1. triclinic Sr4MgRe2O12 [P-1]: DFT (r2SCAN) mass per unit volume 6.24 g cm⁻³, decomposition energy ΔE_d (compound minus competing phases) 46 meV atom⁻¹, cohesive energy 5.67 eV atom⁻¹
2. mixed F/H-terminated 3C-SiC(111) (Si face, F:H = 2:1, ε = +2%): VASP (PBE) reaction energy for surface grafting -0.779 eV per site, depth of the valence band maximum below the vacuum level 7.40 eV
3. Tl2Zn3S4 [P-4m2], (001) surface, against: water: HSE06, with the vacuum from r²SCAN+rVV10 ionisation energy calculated with HSE06 4.25 eV, HSE06 electron affinity 2.70 eV
4. wurtzite AlP [P63mc], (10-10) slab, against: water: HSE06, with the vacuum from r²SCAN+rVV10 ionisation energy calculated with HSE06 6.14 eV, HSE06 electron affinity 3.51 eV
5. rhombohedral MoTeO6 [R-3], neutral vacant O site: DFT (r2SCAN) change in net magnetic moment per vacancy 0.00 μB
6. Li5ReO6 [C2/m], (11-1) surface: r²SCAN+rVV10 E_vac − E_CBM (semilocal DFT) 3.94 eV, ionization potential (semilocal DFT) 6.57 eV
7. Mo2TcC3 [P-62m], (11-20) surface: RPBE E_a(N2(g) dissociative adsorption, RPBE) 0.81 eV, ΔE‡(N2* dissociation, RPBE) 1.29 eV, DFT-RPBE transition state energy for dissociative chemisorption of N2 0.81 eV, non-dissociative N2 adsorption energy with the RPBE functional -0.48 eV, final-state energy E_FS for N2 dissociation (adjacent fragments, RPBE) -0.66 eV
8. hexagonal Mg2Sn [P-62m]: DFT (r2SCAN) volume 23.7 Å^3/atom; vs experiment: Mg2Sn (Fm-3m): volume = 25.80 Å³/atom (diffraction)
9. niobium-doped WS2 with a dopant concentration of 10^20.27 cm⁻³, grown at 900 °C and anion share 0.4: VASP (PBEsol with hybrid band edges) base-10 logarithm of the hole concentration per cm³ 19.41, acceptor ionization energy 0.186 eV, log10 concentration at the solubility limit (at./cm³) 20.28, thermodynamic supersaturation -0.00830 eV
10. hexagonal CsBr2F [P-6m2]: an optimally tuned hybrid with spin-orbit coupling calculated E_g 5.25 eV
11. monoclinic MgMoO3 [C2/m]: DFT (r2SCAN) bulk modulus B_0 149 GPa
12. antiperovskite La3InO: DFT-PBE total magnetic moment per atom 0.00 μ_B/atom